Calculated properties

Compound  Symmetry  System  Theory  Remark  Result  experimental value
antifluorite Na2S  Fm-3m  -  GGA-PBE  -  calculated band gap 2.45 eV  -
fcc Sr  -  -  vdW-DF2  -  volume 54.5 Å³ per atom  volume = 56.32 Å³/atom (diffraction)
ε-FeSi  P213  -  PBE+D3  -  volume 10.7 Å³ per atom  -
phase II CsNO3  -  -  r²SCAN  -  lattice constant a 10.881 Å; lattice constant c 7.709 Å  a = 10.95, c = 7.716 Å (II (trigonal), 298 K)
K3Cr2P3S12  P21/c  -  revTPSS  it relaxed far from the starting structure  magnetic moment 0.30 μB per atom  -
CaO4W  I41/a, No. 88  on the r2SCAN structure  G0W0@PBE  -  calculated least direct gap 6.33 eV  -
filled skutterudite CeFe4P12  Im-3  -  HSE06+D3  -  formation energy -0.63 eV per atom  -
Ca3Ga3O14Si2Ta  P321, No. 150  -  r²SCAN  -  lattice constant a 8.105 Å; lattice constant c 4.978 Å  a = 8.108, c = 4.985 Å (293 K, diffraction)
B2 AlRu  -  -  vdW-DF3-opt2  -  volume 13.3 Å³ per atom  volume = 13.39 Å³/atom (diffraction)
B2 ZrRu  Pm-3m  -  B3LYP  -  magnetic moment 0.00 μB per atom  -
rock-salt EuSe  -  -  vdW-DF-cx  -  lattice constant a 6.002 Å  a = 6.195 Å
Gd-211 (BaCuGd2O5)  -  -  B3LYP  of the electrons alone, at long wavelengths  refractive index 2.08; birefringence 0.0774  -
rutile-type F2Mn  -  -  OFR2  without LO-TO splitting  highest zone-center phonon 464 cm⁻¹  highest zone-centre phonon = 476 cm⁻¹ (polarized Raman scattering at room temperature)
CaGa2O4  Pna21, No. 33  -  HSE  -  volume 13.2 Å³ per atom  volume = 12.69 Å³/atom (diffraction)
Si2ON2  Cmc21  -  MS2  -  bulk modulus 131 GPa  -
ClO3PbV  Pnma, No. 62  on the r2SCAN+rVV10 structure  PBE0  -  calculated least direct gap 4.04 eV  band gap = 2.25 eV (powder, diffuse reflectance)
CrP4  C2/c, No. 15  -  rVV10  -  longitudinal speed of sound 7.29 km/s; transverse speed of sound 4.58 km/s; Debye temperature 580 K  -
AlGeNa  P4/nmm, No. 129  -  optB88-vdW  -  volume 21.4 Å³ per atom  volume = 21.46 Å³/atom (diffraction)
B1 ClRb  -  -  LAK  -  bulk modulus 21 GPa  bulk modulus = 15.6 GPa (rocksalt, 293 K)
L21 CuRh2Sn  -  -  vdW-DF2  -  volume 16.4 Å³ per atom  volume = 14.51 Å³/atom (diffraction)
Au2Hf  I4/mmm, No. 139  -  OFR2  -  lattice constant a 3.532 Å; lattice constant c 8.655 Å  a = 3.52 Å (MoSi2 type)
AuGeY  P63mc, No. 186  -  r²SCAN  -  formation energy -0.92 eV per atom  -
B4C  Cm, No. 8  -  PBEsol, Reuss's bound at 300 K, on the crystal relaxed again in that  -  bulk modulus 235 GPa  B4C (R-3m): bulk modulus = 240 GPa (ceramic, 298 K, sample density 2514 kg/m3, ultrasonic)
D022 Pt3V  -  -  LDA  -  spin moment of V 0.00 μB; spin moment of Pt 0.00 μB  Pt3V (phase not stated): ordered moment = 1 μB (for V, 1.7 K, atomically ordered)
B11 AuTi  P4/nmm, No. 129  -  BEEF-vdW  -  formation energy -0.38 eV per atom  -
BCo2  I4/mcm, No. 140  -  r2SCANh  -  spin moment of Co 1.59 μB  ordered moment = 0.8 μB (tetragonal CuAl2-type, for Co)
tetragonal Si3V5  -  -  r2SCAN-L  -  volume 12.9 Å³ per atom  volume = 13.21 Å³/atom (diffraction)
Na2O  Fm-3m, No. 225  on the r2SCAN structure  diffusion Monte Carlo  -  cohesive energy 3.02 eV per atom  cohesive energy = 879.04 kJ/mol (atomization enthalpy from thermochemical formation enthalpies)
Ba5Ta4O15  P-3m1  on the r2SCAN structure  QSGW  -  calculated band gap 6.13 eV  band gap = 4.5 eV (powder, diffuse reflectance)
α-AlBO4Pb  -  -  B3LYP  -  isotropic shear modulus 47.6 GPa; isotropic Young's modulus 118 GPa; isotropic Poisson's ratio 0.242; elastic constant C11 76.4 GPa; elastic constant C12 32.7 GPa; elastic constant C13 71.9 GPa  -
D03 Fe3Si  -  -  HSE06+D3  -  formation energy -0.18 eV per atom  formation enthalpy = -93.8 kJ/mol (298 K)
Ag2Lu  I4/mmm, No. 139  -  PET-OMat (a learned potential that was trained on PBE), at its own relaxed structure and not DFT's  -  volume 20.5 Å³ per atom  -